DFT results

formula	space group	case	lab value	functional	remark	result
LuSeF	P4/nmm	-	-	r2SCAN	-	D_calc 8.991 g/cm³; average nearest-neighbor distance 2.567 Å; a-axis lattice constant 3.785 Å; cell length c 7.036 Å; mean Lu-site bond distance (CN = 4) 2.425 Å
ScCuZn₂	Fm3̄m	-	-	optB86b-vdW	doubtful: it includes the strain energy of another functional's geometry	E_form -0.28 eV per atom
Pt₆CdAg₃	Pm	(010) biaxial strain, ε_∥ = +2.25%, ε_⊥ = 0	-	r2SCAN	-	minimum optical phonon frequency ω_min at the Γ point (imaginary modes negative) 29.51 cm^-1
MgGa	Pm3̄m	-	MgGa (I41/a): volume 19.16 Å³/atom (diffraction)	HISS	-	volume 19.1 Å³ per atom
ordered CdS₀.₄Se₀.₆	R3m	(0001) biaxial strain, ε_∥ = +1%, ε_⊥ = 0	-	vdW-DF2	-	elastic strain energy 1.398 meV per atom; average of the two in-plane principal stresses (tension taken as positive) 0.916 GPa
AgAu2TeSe3I	Cm	+3% uniaxial strain along [001]	-	PET-OMAD-S (machine-learned potential)	-	volume 27.3 Å³ per atom
elpasolite Cs₂AgInCl₆	-	-	-	HISS	-	calculated VBM–CBM gap 3.09 eV
VS₂	P4₂/mnm	-	-	r²SCAN+D3(BJ)	-	DOS near E_F (about ±0.4 eV) 0.772 states/eV per atom
LuTaN2	P63/mmc	-	-	PBEsol	-	E_form -1.69 eV per atom
Ti2WNi	Fm-3m	+1.5% uniaxial strain along [001], other dimensions held	-	EAM (force field)	-	minimum optical phonon frequency ω_min at the Γ point (imaginary modes negative) 170.0 cm^-1
In₃P₂Sb	Cm	-	-	PBEsol	-	E_form -0.12 eV per atom
Pt2CoAl3	P4/mmm	-	-	r2SCAN	-	E_form -0.82 eV per atom
SrThCl6	R-3	+0.75% shear strain between [11-20] and [0001]	-	r2SCAN	-	elastic strain energy 0.064 meV per atom; shear component of the stress tensor 0.083 GPa
K₃H₂F	Immm	under an applied pressure of 1.5 GPa	-	PBEsol	-	minimum optical phonon frequency ω_min at the Γ point (imaginary modes negative) 103.7 cm^-1; ⟨ε_∞⟩ 2.577; long-wavelength index of refraction (isotropic average) 1.605
PbSi₄GeC₄	Cm	-	-	r2SCAN	-	minimum optical phonon frequency ω_min at the Γ point (imaginary modes negative) 89.04 cm^-1
CdHgBe₂Te₄	P3m1	-	-	HSE06	without LO-TO splitting	maximum zone-center phonon frequency (no LO-TO splitting) 487 cm^-1
RbScO₂	P6₃/mmc	under an applied pressure of 1.5 GPa	RbScO2 (P63/mmc) at ambient pressure: volume 14.63 Å³/atom (diffraction)	HSE06	-	volume 14.4 Å³ per atom
K2CdSiS4	C2	-	-	HSE06	-	E_form -1.09 eV per atom
YIn₂Al	P4/mmm	-	-	PET-OMAD-S (machine-learned potential)	-	volume 22.1 Å³ per atom
Cu₂AlInW₄O₁₆	C2	-	-	mBEEF	doubtful	hole effective mass (harmonic mean over directions) 4.556 m₀
Zr₃Sc₂Zn	P4/mmm	-	-	PBEsol	-	minimum optical phonon frequency ω_min at the Γ point (imaginary modes negative) 70.99 cm^-1
Ba₂PdAuP₂	Amm2	-	-	PET-OMat-S (machine-learned potential)	-	largest normal-mode wavenumber at the simulation cell's Brillouin-zone center 302.4 cm^-1
HfGe4SiN8	R3m	-	-	HSE06	-	calculated VBM–CBM gap 2.76 eV
SrSi2-type BaSi₂	-	-2% (111) biaxial strain	unstrained BaSi2 (P-3m1): volume 25.20 Å³/atom (diffraction)	MACE-MPA-0 (machine-learned potential)	-	volume 24.7 Å³ per atom